- SnCdCa2N (P4/mmm, #123): GGA-PBEsol electronic DOS in a window of about ±0.2 eV centered on the Fermi energy 0.536 states/eV per atom, G_Hill 35.78 GPa, E_VRH 90.36 GPa, c11 118.6 GPa, c12 25.13 GPa, c13 48.88 GPa
- NbTaAs4 (Cm, #8): MACE-MPA-0 (machine-learned potential) (remark: without LO-TO splitting) maximum zone-center phonon frequency (no LO-TO splitting) 260 cm-1
- Sn2GaMn6Si3 (Cmmm, #65), under an applied pressure of 8 GPa: MACE-MPA-0 (machine-learned potential) (remark: doubtful: it relaxed to a cell whose proportions differ from the given one's by over 8%) volume per atom 12.9 Å^3/atom
- dolomite-type MgSrC2O6, (0001)-plane biaxial strain: +1%: r²SCAN (remark: without LO-TO splitting) maximum zone-center phonon frequency (no LO-TO splitting) 1446 cm-1
- ZnHg2Be2S5 (I-4m2, #119), uniaxial strain ∥ [110]: -2.4%: GGA-PBEsol (remark: without LO-TO splitting) maximum zone-center phonon frequency (no LO-TO splitting) 571 cm-1
- Ga4Ni3CoGe4 (I-42m, #121): GGA-PBEsol volume per atom 14.2 Å^3/atom
- Ru3TiC (Pm-3m, #221), lattice parameters set to ZrRu3C values: MACE-MPA-0 (machine-learned potential) (remark: without LO-TO splitting) maximum zone-center phonon frequency (no LO-TO splitting) 405 cm-1
- α-PbO (P4/nmm), +1.6% uniaxial strain along [100]: r²SCAN+rVV10 unit-cell parameter c 5.010 Å, density 9.347 g/cc, mean nearest-neighbour distance 2.306 Å, shortest O nearest-neighbour distance 2.306 Å, distance from oxygen to the furthest atom in its first coordination sphere 2.325 Å, mean transverse normal strain -0.800 % [experimental value: unstrained PbO (P4/nmm): a = 3.967, c = 4.994 Å (30 K, diffraction); unstrained PbO (tetragonal, P4/nmm): density 9.43 g/cm³ (phase obtained by shock compression)]